HfMoN2 in P3m1 by LDA => density of states within about 0.4 eV of the Fermi level 0.363 states/eV per atom
tetragonal ordered Ba₀.₅Sr₀.₅WO₄ in #82 by PBEsol => hole mass (harmonic mean over directions) 2.598 m_e
rhombohedral ordered OsGe₀.₂₅Si₀.₇₅ in #146, -1.5% (112̄0) biaxial strain by PBE (remark: doubtful) => mean electron mass 1.20 electron masses
cubic TiAg in #221 by MS2 => net moment 0.5 μB per atom
rhombohedral Li₂TiMoO₆ in #146, +1.5% (112̄0) biaxial strain by PBE => lattice constant c 13.97 Å, density 3.978 g/cm³, mean distance to the nearest neighbour 1.865 Å, shortest distance from Mo to its first shell of neighbours 1.795 Å, longest distance from Mo to its first shell of neighbours 1.809 Å, strain normal to the (11-20) plane -0.859 %
tetragonal FeRu in #129 by MS2 => density of states within about 0.2 eV of the Fermi level 0.948 states/eV per atom, spin polarisation near the Fermi level 4.31 %, largest spin moment on one atom 2.290 μB
FePtPd2Ni4 in Pmm2, +1% biaxial strain in the (010) plane, other dimensions held by PBEsol => density of states within about 0.2 eV of the Fermi level 1.139 states/eV per atom, spin polarisation near the Fermi level -55.04 %, largest spin moment on one atom 2.941 μB, energy relative to the unstrained cell 3.543 meV/atom, mean in-plane stress, positive in tension 4.515 GPa
SrBiS2F in P4/nmm by PBE+D3(BJ) (remark: doubtful) => mean electronic relative permittivity 11.78, long-wavelength refractive index (mean over directions) 3.433
trigonal LiBaGaF₆ in #163, ε_[0001] = -0.5%, uniaxial by PBE => mean transverse strain 0.167 %
monoclinic Ga₇P₄As₃ in #8 by r2SCAN (remark: doubtful: it includes the strain energy of another functional's geometry) => energy of formation -0.5 eV per atom
delta-tungsten mononitride by revPBE (remark: doubtful: it includes the strain energy of another functional's geometry) => energy of formation 0.1 eV per atom [experiment: formation enthalpy -24.5 kJ/mol (δ, WC-type, 298 K)]
MgZn5O6 in P3m1, -1% biaxial strain in the (0001) plane by PBEsol (remark: doubtful: the differences between the cells may be largely numerical noise or rounding) => hole mass (harmonic mean over directions) 0.582 m_e
orthorhombic LaSbN₂Cl₂ in #25 by PBE+D4 => computed band gap 0.0 eV
triclinic ordered Sn₀.₇₅Ge₀.₇₅Si₁.₅N₄ in #1 by PBEsol => computed smallest direct gap 2.615 eV
chalcopyrite zinc germanium phosphide in #122, -1% (001) biaxial strain by r2SCAN => volume 20 Å³ per atom [experiment: unstrained ZnGeP2 (I-42d): volume 20.05 Å³/atom (diffraction)]
orthorhombic ordered SrHf₀.₅Zr₀.₅O₃ in #53 by PBEsol (remark: doubtful) => hole mass (harmonic mean over directions) 2.215 m_e